{"compound": "Ir8Ni", "space_group": "I4/mmm", "method": "GFN1-xTB (tight binding)", "volume [Å³ per atom]": 15}
{"compound": "Ti4CrMoNi2", "space_group": "P4/mmm", "method": "MS-B86bl", "remark": "doubtful: the cells may be in different spin or electronic states, so their differences needn't come from the stated change", "volume [Å³ per atom]": 14}
{"compound": "lithium hexafluoroplumbate", "space_group": "P-31m", "method": "BLYP", "volume [Å³ per atom]": 13}
{"compound": "Sn5Si8C", "space_group": "R3m", "method": "SevenNet-0 (machine-learned potential)", "remark": "doubtful: it relaxed to a cell whose proportions differ from the given one's by over 8%", "volume [Å³ per atom]": 23}
{"compound": "L10 AuCu", "system": "+1.6% uniaxial strain along [110]", "method": "TPSS", "volume [Å³ per atom]": 14, "observed": "unstrained AuCu (P4/mmm): volume 14.39 Å³/atom (diffraction)"}
{"compound": "InBiV2O8", "space_group": "I-4", "method": "HSE", "volume [Å³ per atom]": 12}
{"compound": "InGaAl4Sb4P2", "space_group": "Cm", "method": "HSE", "volume [Å³ per atom]": 27}
{"compound": "Hf2Mn3Ga", "space_group": "R-3m", "system": "at 5 GPa", "method": "SCAN", "volume [Å³ per atom]": 14}
{"compound": "C15 ZrNi2", "method": "mBEEF", "volume [Å³ per atom]": 14, "observed": "volume 13.78 Å³/atom (diffraction)"}
{"compound": "La2PdCuSi4", "space_group": "Amm2", "method": "GGA-PBEsol", "volume [Å³ per atom]": 19}
{"compound": "KVHFCl2", "space_group": "Pmmm", "method": "GGA-PBEsol", "volume [Å³ per atom]": 19}
{"compound": "WC-type zirconium monotelluride", "system": "+1.2% uniaxial strain along [11-20]", "method": "PET-OMAD-S (machine-learned potential)", "volume [Å³ per atom]": 24, "observed": "unstrained ZrTe (P-6m2): volume 23.63 Å³/atom (diffraction)"}
{"compound": "NiAs-type beryllium telluride", "system": "at 20 GPa", "method": "HSE", "volume [Å³ per atom]": 16}
{"compound": "Hf5Os4Co", "space_group": "P4/mmm", "system": "+1.5% biaxial strain in the (001) plane", "method": "GGA-PBEsol", "volume [Å³ per atom]": 17}
{"compound": "YZrNO2", "space_group": "I2_12_12_1", "method": "GGA-PBEsol", "volume [Å³ per atom]": 13}
{"compound": "Pd3InSnBi", "space_group": "R3", "method": "r²SCAN", "volume [Å³ per atom]": 21}
{"compound": "C4H3N3", "space_group": "Pc", "method": "r2SCAN+D4", "volume [Å³ per atom]": 10, "observed": "volume 10.74 Å³/atom (158 K, diffraction)"}
{"compound": "Ge4S3Se", "space_group": "Pmm2", "method": "rev-vdW-DF2", "volume [Å³ per atom]": 21}
{"compound": "MgCuSn2Sb4", "space_group": "I-4", "method": "GGA-PBEsol", "volume [Å³ per atom]": 32}
{"compound": "C4H6N2S2Sn", "space_group": "Pmmn", "system": "at 2 GPa", "method": "r2SCAN+rVV10+SOC", "volume [Å³ per atom]": 12, "observed": "C4H6N2S2Sn (Pmmn) at ambient pressure: volume 13.92 Å³/atom (174 K, diffraction)"}
{"compound": "TlInF2", "space_group": "Amm2", "method": "LDA", "volume [Å³ per atom]": 19}
{"compound": "BaSrBi4O12", "space_group": "C2/m", "system": "+0.8% biaxial strain in the (001) plane", "method": "PET-OMat-S (machine-learned potential)", "volume [Å³ per atom]": 18}
{"compound": "In4Sb2Se9", "space_group": "Cm", "method": "rev-vdW-DF2", "volume [Å³ per atom]": 26}
{"compound": "C13H6F3I2N", "space_group": "P2_12_12_1", "system": "at 4 GPa", "method": "HSE06+D3", "volume [Å³ per atom]": 11, "observed": "C13H6F3I2N (P212121) at ambient pressure: volume 13.91 Å³/atom (120 K, diffraction)"}
{"compound": "MoAg", "space_group": "R-3m", "method": "N12", "volume [Å³ per atom]": 16}
{"compound": "Hf6AlGaN2", "space_group": "Amm2", "system": "+1.6% uniaxial strain along [001]", "method": "PET-OMat-S (machine-learned potential)", "volume [Å³ per atom]": 17}
{"compound": "SeO2", "space_group": "Pmc21", "system": "-0.75% biaxial strain in the (100) plane", "method": "HSE06+D3", "volume [Å³ per atom]": 15, "observed": "unstrained SeO2 (P42/mbc): volume 14.58 Å³/atom (139 K, diffraction)"}
{"compound": "GdLa2O4Cl", "space_group": "P4/mmm", "method": "r²SCAN", "volume [Å³ per atom]": 18}
{"compound": "SnGe5Pb2", "space_group": "Pmm2", "method": "MACE-MPA-0 (machine-learned potential)", "volume [Å³ per atom]": 29}
{"compound": "Nb2Re2S7Te", "space_group": "Pm", "method": "HSE06+D3", "volume [Å³ per atom]": 19}
{"compound": "Mg3ZnPb2S4Se2", "space_group": "P1", "method": "PET-OMAD-S (machine-learned potential)", "volume [Å³ per atom]": 26}
{"compound": "NbTa2W5", "space_group": "Pm", "method": "HSE03", "volume [Å³ per atom]": 16}